| compound | space group | system | expt. | functional | remark | result |
|---|---|---|---|---|---|---|
| R-Nb2O5 | - | - | Nb2O5 (B, C2/c): refractive index 2.64 (at 632.8 nm) | r2SCAN | - | minimum optical phonon frequency ω_min at the Γ point (imaginary modes negative) 125.3 cm⁻¹; average electronic part of the relative permittivity 4.715; orientationally averaged refractive index in the long-wavelength limit 2.171 |
| barium ruthenium aluminum oxide (Ba2RuAlO6) | Fm-3m | under +1.5% shear between [110] and [001] | - | rev-vdW-DF2 | not the ground state | DOS within ~0.2 eV of E_F 0.246 states/eV per atom; DOS spin polarization near E_F 45.37 %; largest single-site spin moment (m_max) 1.710 μB |
| CdSn3O4 | Pmm2 | on the lattice of MgSn3O4 | - | r2SCAN+rVV10 | - | average nearest-neighbor distance 2.166 Å; average Cd-site bond length (4 nearest neighbors) 2.261 Å |
| ordered PbGe0.5Sn0.5 | Pmm2 | - | - | HSE06 | - | DOS within ~0.2 eV of E_F 0.200 states/eV per atom |
| SnPb5Si4Ge2 | Cm | - | - | PBEsol | - | cell volume per atom 29 Å³ per atom |
| SrGeO2 | Pmmn | - | - | r2SCAN | - | ρ_calc 4.103 g/cc; average nearest-neighbor distance 1.956 Å; unit cell dimension a 3.780 Å; lattice parameter b 5.972 Å; cell parameter along the c axis 6.894 Å; average Ge-site bond length (2 nearest neighbors) 1.768 Å |
| copper germanide (Cu5Ge) | R32 | - | - | MACE-MPA-0 (machine-learned potential) | without LO-TO splitting | highest phonon wavenumber at q = 0 (without LO–TO splitting) 227 cm⁻¹ |
| BaCaNi | P21/m | +2% uniaxial strain along [100] | - | r2SCAN+rVV10 | - | cell volume per atom 35 Å³ per atom |
| ordered ZnS0.75Se0.25 | P-4m2 | P = 8 GPa | - | CHGNet 0.3.0 (machine-learned potential) | without LO-TO splitting | highest phonon wavenumber at q = 0 (without LO–TO splitting) 363 cm⁻¹ |
| intermetallic YCuPdIn | F-43m | constrained to the YPtPdIn lattice | - | PBEsol | without LO-TO splitting | highest phonon wavenumber at q = 0 (without LO–TO splitting) 173 cm⁻¹ |
| copper zinc chloride (CuZnCl3) | Cmc2_1 | - | - | HSE06+D3(BJ) | - | ΔH_f -1.0 eV/atom |
| yttrium aluminum silicide (Y2AlSi2) | Immm | (001) biaxial strain, ε_∥ = +1%, ε_⊥ = 0 | - | MS2 | - | DOS within ~0.2 eV of E_F 0.464 states/eV per atom |
| Pd2Cl5F3 | Cm | under biaxial strain of -3.6% in the (001) plane | - | CHGNet 0.3.0 (machine-learned potential) | - | elastic strain energy 3.357 meV/atom; ⟨σ_∥⟩ (tension positive) -0.700 GPa |
| Zn2Ge2P3Bi | C2 | - | - | r2SCAN+SOC | - | computed band gap E_g 0.5 eV |
| Ba2PbSnSe3S | Pm | - | - | PBEsol | - | ΔH_f -1.3 eV/atom |
| barium zinc oxide (Ba4ZnO5) | I4 | - | - | r2SCAN | - | ΔH_f -2.4 eV/atom |
| Ga3AlN2P2 | R3m | - | - | r2SCAN | - | cell volume per atom 16 Å³ per atom |
| ordered Mg0.5Cd0.5S | P-4m2 | - | - | LDA | - | cell volume per atom 23 Å³ per atom |
| Mg2TiO4 | Pbam | - | - | PBEsol | - | cell volume per atom 10 Å³ per atom |
| MoIr3 | P63/mmc | - | - | TPSS | doubtful | DOS within ~0.2 eV of E_F 0.672 states/eV per atom |
| Ba2ScAsS5O | I4mm | - | - | vdW-DF2 | doubtful: the cell and its end members may not have kept one structure | alloy formation enthalpy from the Fm-3m parent compounds Ba2ScAsO6 and Ba2ScAsS6 7.429 meV/atom |
| lithium niobate-type MgTiO3 | - | (10-10) biaxial strain, ε_∥ = +2%, ε_⊥ = 0 | unstrained MgTiO3 (R-3): static permittivity 17 (ceramic, at 1 MHz) | r2SCAN | - | ε_s 22 |
| intermetallic MgNb2Ti | P4/mmm | - | - | MACE-MPA-0 (machine-learned potential) | - | cell volume per atom 18 Å³ per atom |
| Ca2HfVSb4 | P2/m | - | - | HSE06 | - | ΔH_f -0.7 eV/atom |
| wolframite-type MgMoO4 | - | under biaxial strain of -3.6% in the (001) plane | - | r2SCAN | without LO-TO splitting | highest phonon wavenumber at q = 0 (without LO–TO splitting) 937 cm⁻¹ |
| CsBeBr3 | C2/m | - | - | r2SCAN | - | ε_s 5 |
| wurtzite-derived Zn2PN3 | - | - | band gap 4.2 eV (powder, N K-edge X-ray emission and absorption spectroscopy) | DD-RSH-CAM | - | computed band gap E_g 4.9 eV |
| La2Ni2GeAs | P-6m2 | - | - | r2SCAN | - | DOS within ~0.2 eV of E_F 0.596 states/eV per atom; ħω_p (directional average) 2.869 eV; intraband plasma energy for polarisation parallel to the basal plane 3.472 eV; Drude ħω_p (c-axis component) 0.763 eV; (ρλ)_avg over directions 25.38 10⁻¹⁶ Ω m²; basal-plane ρλ 17.92 10⁻¹⁶ Ω m² |
| intermetallic ZrIrAgAl | F-43m | - | - | LDA | - | DOS within ~0.2 eV of E_F 0.697 states/eV per atom; ⟨v_F⟩ 3.568 10⁵ m/s |
| ZnTiN2 | I-42d | +4.5% biaxial strain in the (001) plane, other dimensions held | - | r2SCAN | - | elastic strain energy 49.05 meV/atom; ⟨σ_∥⟩ (tension positive) 13.37 GPa |
| Hg3ZnTe4 | Amm2 | at 4 GPa | - | r2SCAN | - | cell volume per atom 31 Å³ per atom |
| BaSr3Ni4Si4 | I4mm | +2.25% biaxial strain in the (100) plane | - | HSEsol | - | DOS within ~0.4 eV of E_F 0.521 states/eV per atom; ⟨σ_∥⟩ (tension positive) 1.349 GPa |